G0W0 with spin-orbit coupling gives beta-mercury(II) iodate a calculated bandgap energy of 4.40 eV. G0W0 with spin-orbit coupling gives PbNaF3 (R3c) a calculated bandgap energy of 7.05 eV. HSE06 gives GaKH2 (Cmcm) a calculated bandgap energy of 1.80 eV. r2SCAN+rVV10 gives titanium monotelluride (P63/mmc) a calculated bandgap energy of 0.00 eV. HSE06 gives ScSCl (Pmmn) a calculated bandgap energy of 3.07 eV. DD-r2SCANH with spin-orbit coupling predicts that Cs2ZrF6 (P-3m1) has a calculated bandgap energy of 12.55 eV. r2SCAN+rVV10 gives uranyl difluoride (R-3m) a calculated bandgap energy of 2.72 eV. r2SCAN gives CuAsCl (P-3m1) a calculated bandgap energy of 0.41 eV. r2SCAN gives iron(III) antimonate (Cmmm) a calculated bandgap energy of 1.47 eV. r2SCAN gives Y4MgAg3 (Im-3m) a calculated bandgap energy of 0.00 eV. DD-r2SCANH with spin-orbit coupling predicts that Ta3Sr2RbO10 (P4/mmm) has a calculated bandgap energy of 4.74 eV. HSE06 predicts that AlInAs2 (R3m) has a calculated bandgap energy of 1.39 eV. HSE06 gives ZnCsPS4 (P4/n) a calculated bandgap energy of 3.94 eV. HSE06 predicts that BiMgK (P4/nmm) has a calculated bandgap energy of 1.05 eV. In experiments on BiMgK (P4/nmm), the band gap is 0.02 eV (single crystal, 5.2 K, scanning tunnelling spectroscopy). HSE06 gives selenium(IV) oxide (P212121) a calculated bandgap energy of 4.81 eV. vdW-DF-cx gives PbTa2S4 (R-3m) a calculated bandgap energy of 0.00 eV.